Calculated properties

GGA-PBEsol gives AlNiRuTi in P4mm, no. 99 a cell volume per atom of 13.1 Å^3/atom.
SevenNet-0 (machine-learned potential) gives CsMgBr3 in R-3m a B_0 of 16 GPa.
GGA-PBEsol gives a neutral gallium monovacancy (V_{Ga}) (next to 1 Ga and 3 Se) in a sheet of Ga₂SSe (36-site supercell) (remark: doubtful) a vacuum work function of 5.62 eV.
TPSS predicts that a sheet of GeBiSbTe4 in R3m (1 layer) (remark: doubtful: it includes the strain energy of another functional's geometry) has a ΔE_f of -0.16 eV per atom.
GGA-PBEsol predicts that a neutral iron-on-nickel antisite (Fe_{Ni}) (next to 4 Co, 4 Fe and 4 Ni) in Co₄FeNi₃ in P4̄m2, no. 115 (32-atom simulation cell, with respect to the elemental phases) has an E_form of 0.22 eV.
HSE06 gives the (100) Pb₂SeSnTe₂ surface in Imm2, no. 44 (thickness t = 4.4 Å) a computed bandgap energy of 1.40 eV.
r²SCAN predicts that the (010) CdSe₂Zn surface in Pmc2₁, no. 26 (thickness t = 21.6 Å) has an IP of 5.84 eV.
GGA-PBE gives CSi₇ in P4̄3m, no. 215 a cell volume per atom of 17.5 Å^3/atom.
GGA-PBEsol gives the (010) surface of CuAl4 in Immm (7.7 Å film) a surface formation energy of 1.17 J/m².
r²SCAN gives GeO₆Si₂ in C2, no. 5 a computed bandgap energy of 5.58 eV.
When Ba3O14P2TeZn3 (P321) is measured, a = 8.474, c = 5.282 Å (293 K, diffraction). GGA-PBE predicts that Ba₃O₁₄P₂TeZn₃ in P321, no. 150 has a unit-cell parameter a of 8.625 Å and a cell length c of 5.352 Å.
LDA gives MnAu2Al in Fm-3m an average DOS within approximately ±0.2 eV of the Fermi level of 0.406 states/eV per atom, an average Fermi velocity of 7.825 10⁵ m/s, a spin polarization ratio near the Fermi energy of -26.23 % and a maximum local spin moment of 3.720 μB.
PBE+D3 gives the (010) Al₂GaInSb₄ surface in Cm, no. 8 (thickness t = 4.4 Å) an EA of 3.49 eV.
PET-OMAD-S (machine-learned potential) predicts that Ga substituting for Sn in Cd2SnS2Se in I4mm (1 in 5) has a substitution energy E_sub of 0.00 eV.
HSE06@PBE gives the (100) surface of GeSiO4 in P-421m (4.4 Å film) a computed minimum vertical band gap of 5.659 eV.
GGA-PBE gives a sheet of Nb₂PdSe₆ an average nearest-neighbor distance of 2.548 Å, a z_max − z_min of the atomic positions of 3.935 Å, a unit-cell parameter a of 3.392 Å, a cell parameter along the b axis of 19.02 Å and an average bond length from Se to its 3 closest atoms of 2.612 Å.